{"compound": "wurtzite-stannite Cu2CdGeS4", "space_group": "Pmn21", "method": "r2SCAN meta-GGA", "largest coupling of a longitudinal thickness vibration [%]": 0.7, "largest longitudinal piezoelectric strain coefficient [pC/N]": 3.4, "largest longitudinal piezoelectric stress coefficient [C/m²]": 0.30, "largest transverse coefficient e31,f of a clamped film [C/m²]": 0.30, "largest longitudinal piezoelectric voltage coefficient [mV m/N]": 35.6, "largest harvesting figure e31,f²/ε [GPa]": 1.0}
{"compound": "Li2SiS3", "space_group": "Cmc21", "method": "r2SCAN+rVV10", "lattice thermal conductivity in its best direction at 300 K by the Boltzmann equation in r2SCAN [W/(m K)]": 7.04}
{"compound": "NaSb3O4Br2", "space_group": "Amm2", "method": "r2SCAN+rVV10", "volume [Å³ per atom]": 17.8}
{"compound": "Ga2Ca", "space_group": "P63/mmc", "method": "r2SCAN+rVV10", "density [g/cm³]": 4.81, "energy above competing phases [meV/atom]": -38, "cohesive energy [eV/atom]": 3.38, "states at Fermi level [per eV per atom]": 0.09}
{"compound": "La2BaO4", "space_group": "Pnma", "method": "r2SCAN meta-GGA", "scattering efficiency of the strongest Raman line above 50 cm⁻¹ [10⁻⁹ per cm and steradian]": 60.9, "scattering efficiency of all the Raman lines above 50 cm⁻¹, longitudinal ones aside [10⁻⁹ per cm and steradian]": 537.6, "share of the strongest Raman line in the spectrum's area [%]": 11, "highest vibration at Γ, without the longitudinal shift [cm⁻¹]": 538}
{"compound": "zabuyelite (Li2CO3)", "space_group": "C2/c", "system": "temperature: 300", "method": "Boltzmann equation in the hybrid HSE06", "mean lattice thermal conductivity at 300 K by the Boltzmann equation in HSE06 [W/(m K)]": 6.97, "lattice thermal conductivity in its worst direction at 300 K by the Boltzmann equation in HSE06 [W/(m K)]": 4.38, "ratio of the best direction's lattice thermal conductivity to the worst's at 300 K by the Boltzmann equation in HSE06": 2.04, "mean width of the phonons, as a share of their frequency, at 300 K by the Boltzmann equation in HSE06 [%]": 3.39, "share of the lattice thermal conductivity that is tunnelling between modes at 300 K by the Boltzmann equation in HSE06 [%]": 6.46, "experimental value": "thermal conductivity 1.463 W/(m K) (solid)"}
{"compound": "PtMg2O4", "space_group": "P4322", "method": "r2SCAN+rVV10", "net magnetic moment [μB per atom]": 0.00}
{"compound": "In2Au4Na", "space_group": "I4/mcm", "method": "r2SCAN meta-GGA", "density [g/cm³]": 11.27, "energy above competing phases [meV/atom]": 11, "cohesive energy [eV/atom]": 3.09, "states at Fermi level [per eV per atom]": 0.30}
{"compound": "ZnHf4N3", "space_group": "P63/mmc", "method": "r2SCAN meta-GGA", "formation energy [eV per atom]": -1.49}
{"compound": "kyanite (Al2SiO5)", "space_group": "P-1", "method": "r2SCAN+rVV10", "volume [Å³ per atom]": 9.1, "experimental value": "volume 9.19 Å³/atom (diffraction)"}
{"compound": "HgAg2GeTe4", "space_group": "I-4", "method": "r2SCAN meta-GGA", "formation energy [eV per atom]": -0.13}
{"compound": "Pd3NiCaO8", "space_group": "R-3m", "method": "r2SCAN meta-GGA", "bulk modulus [GPa]": 86}
{"compound": "ZnBe2S3", "space_group": "Fdd2", "method": "strained cells' levels (r2SCAN, without spin-orbit coupling)", "electrons' deformation potential [eV]": 2.5}
{"compound": "PtBa2K2", "space_group": "R-3m", "method": "r2SCAN, with independent particles", "film's extinction coefficient k at 193 nm": 0.48, "film's refractive index n at 193 nm": 0.94}
{"compound": "HfAs2", "space_group": "Pnma", "method": "r2SCAN+rVV10", "volume [Å³ per atom]": 18.6}
{"compound": "Nb2CAs MAX phase", "method": "r2SCAN meta-GGA", "volume [Å³ per atom]": 14.4}
{"compound": "TiMgHo2O6", "space_group": "P21/c", "system": "(111) slab", "method": "r2SCAN meta-GGA", "surface energy [J/m²]": 1.41}
{"compound": "Hf5ScN5", "space_group": "C2/m", "method": "r2SCAN meta-GGA", "bulk modulus [GPa]": 240}
{"compound": "Bi2SnSr2", "space_group": "Immm", "method": "r2SCAN+rVV10", "density [g/cm³]": 6.92, "cohesive energy [eV/atom]": 3.27, "states at Fermi level [per eV per atom]": 0.37}
{"compound": "Cu2SrO2", "space_group": "I41/amd", "method": "HSE06, of the electrons alone, at long wavelengths", "birefringence": 0.042, "refractive index": 2.178}
{"compound": "SrPtB2O6", "space_group": "R-3", "method": "r2SCAN meta-GGA", "calculated band gap [eV]": 2.71}
{"compound": "Ag2InAlSe2S2", "space_group": "C2", "method": "HSE06 hybrid DFT", "calculated band gap [eV]": 1.95}
{"compound": "In2As2Te5", "space_group": "P-3m1", "method": "r2SCAN+rVV10", "calculated band gap [eV]": 0.00}
{"compound": "CdAs2", "space_group": "I4122", "system": "temperature: 300", "method": "HSE06 hybrid DFT", "lattice thermal conductivity in its best direction at 300 K by the Boltzmann equation in HSE06 [W/(m K)]": 4.96, "mean lattice thermal conductivity with one isotope of each element at 300 K by the Boltzmann equation in HSE06 [W/(m K)]": 3.49, "share of the heat-carrying phonons' scattering that is by four-phonon collisions at 300 K by the Boltzmann equation in HSE06 [%]": 9.6, "free path beyond which half of the heat is carried at 300 K by the Boltzmann equation in HSE06 [nm]": 60.1, "lattice thermal conductivity along a at 300 K by the Boltzmann equation in HSE06 [W/(m K)]": 2.71, "lattice thermal conductivity along b at 300 K by the Boltzmann equation in HSE06 [W/(m K)]": 2.71}